DFT results

Calculations on Ti2AgCuAl2 (space group P-6m2, hexagonal) with LDA (remark: doubtful: it includes the strain energy of another functional's geometry) yield a formation enthalpy of -0.2 eV atom⁻¹.

Calculations on ordered GaAs0.5Sb0.5 (space group P3m1, trigonal) with r²SCAN yield a lowest zone-center optical phonon frequency (negative if imaginary) of 40.23 cm^-1.

Calculations on Be2Zn3Se4Te (space group R3m) (-3% biaxial strain in the (11-20) plane) with EV93 yield a calculated E_gap of 2.2 eV.

Calculations on Y3PdAl3Si2 (space group P-62m, hexagonal) with GGA-PBEsol yield a room-temperature resistivity of 48 μΩ-cm.

With HSE06, we obtain for ordered Ge0.25Sn0.75 (space group Cmme, orthorhombic) a calculated E_gap of 0.0 eV.

With LDA, we obtain for Ti3Zn2Ga (space group P4/mmm, tetragonal) a volume per atom of 14 Å³ per atom.

Calculations on Zr2VZn (space group P4/mmm, tetragonal) with GGA-PBEsol yield a compression modulus of 119 GPa.

Calculations on Zr2PdCu3Al2 (space group P3m1, trigonal) with r²SCAN yield a formation enthalpy of -0.5 eV atom⁻¹.

With r2SCAN+D3(BJ), we obtain for vulcanite CuTe (space group Pmmn) (+1.5% biaxial strain in the (001) plane) (remark: doubtful) a density of electronic states g(E) within roughly 0.2 eV on either side of the Fermi level of 0.360 states/eV per atom and an avg. Fermi velocity vF of 7.069 10⁵ m/s.

Calculations on Ba2Cd2O2SeTe (space group P3m1) (on the lattice of Ba2Zn2O2SeTe) with HISS yield a calculated lowest direct band-gap energy E_dir of 2.239 eV.

With vdW-DF3-opt1, we obtain for Ag2In2GeO6 (space group C2/m, monoclinic) a volume per atom of 14 Å³ per atom.

With MACE-MPA-0 (machine-learned potential), we obtain for ZnAl2HfO6 (space group R3, rhombohedral) (remark: without LO-TO splitting) a highest phonon wavenumber at q = 0 (without LO–TO splitting) of 684 cm^-1.

Calculations on Ag2ZnSiS2Se2 (space group Fmm2, orthorhombic) with r2SCAN+SOC yield a volume per atom of 22 Å³ per atom.

Calculations on ordered Hf0.8Ti0.2S1.2Se0.8 (space group P3m1, trigonal) (under uniaxial strain of -1% in the [1-100] direction) with CAM-B3LYP yield a calculated lowest direct band-gap energy E_dir of 3.386 eV.

With PET-OMat-S (machine-learned potential), we obtain for BaSrPdMg (space group R3m, rhombohedral) (remark: without LO-TO splitting) a highest phonon wavenumber at q = 0 (without LO–TO splitting) of 241 cm^-1.

Calculations on ZnGa3Y4 (space group Imm2, orthorhombic) with vdW-DF2 (remark: doubtful: it includes the strain energy of another functional's geometry) yield a formation enthalpy of -0.2 eV atom⁻¹.

Calculations on Cd4Zn2Se3STe2 (space group C2) with LDA (remark: doubtful: it includes the strain energy of another functional's geometry) yield a formation enthalpy of -0.5 eV atom⁻¹.

Calculations on Ba2Ag2Cd2S5 (space group C2/m, monoclinic) with HISS yield a calculated E_gap of 2.5 eV.

Calculations on ordered Ba0.5Sr0.5TiO3 (space group Fm-3m, cubic) with PET-OMAD-S+D3(BJ) (machine-learned potential) yield a volume per atom of 12 Å³ per atom.

Calculations on ordered BaZn1.5Cd0.5O3 (space group C2, monoclinic) with r2SCAN+D3(BJ)-ATM yield a formation enthalpy of -2.0 eV atom⁻¹.

Calculations on TaWNb (space group Amm2, orthorhombic) with r²SCAN yield a density of electronic states g(E) within roughly 0.2 eV on either side of the Fermi level of 0.935 states/eV per atom, a direction-averaged Drude plasma frequency of 7.479 eV and a mean ρ0 × λ over crystal directions of 5.933 10⁻¹⁶ Ω m².

Calculations on Cd3HgTe4 (space group R3m) (+1.5% uniaxial strain along [1-100]) with PET-OMat-S (machine-learned potential) yield a lowest zone-center optical phonon frequency (negative if imaginary) of 19.93 cm^-1.

With GGA-PBEsol, we obtain for ordered In0.5Ga0.5As (space group Cm, monoclinic) (ε_biax = +0.75% in the (001) plane) a lowest zone-center optical phonon frequency (negative if imaginary) of 39.94 cm^-1.

With r2SCAN+rVV10+SOC, we obtain for ordered PbSi0.25Ge0.75 (space group R3m, rhombohedral) a density of electronic states g(E) within roughly 0.2 eV on either side of the Fermi level of 0.372 states/eV per atom.

Calculations on Y3PS2 (space group Immm, orthorhombic) with MS1 yield a volume per atom of 22 Å³ per atom.

Calculations on Ga2InAsSb2 (space group Imm2, orthorhombic) with r²SCAN yield a formation enthalpy of -0.3 eV atom⁻¹.

With vdW-DF2, we obtain for Cs4CuBr3 (space group Cmmm) a volume per atom of 51 Å³ per atom.

With PET-OMAD-S+D3(BJ) (machine-learned potential), we obtain for HgGaAlTe4 (space group I-4, tetragonal) a volume per atom of 30 Å³ per atom.

Calculations on Nb5Mo3 (space group Cmmm, orthorhombic) (in the V5Mo3 lattice) with r²SCAN yield a room-temperature resistivity of 4 μΩ-cm.

Calculations on MgZn2O3 (space group I-4m2, tetragonal) with SCAN yield a calculated E_gap of 1.9 eV. When MgZn2O3 (alloy, P63mc) is measured, the band gap is 3.99 eV (film, optical transmission).

With OFR2, we obtain for InB3Sb4 (space group Cm, monoclinic) a density of electronic states g(E) within roughly 0.2 eV on either side of the Fermi level of 0.088 states/eV per atom.

With r²SCAN, we obtain for C15 SrPd2 a formation enthalpy of -0.7 eV atom⁻¹.